{"formula": "Ga3Ru", "sg": "P42/mnm, no. 136", "xc": "PBE", "volume [Å3/atom]": 18.1, "lab value": "volume 17.56 Å³/atom (diffraction)"}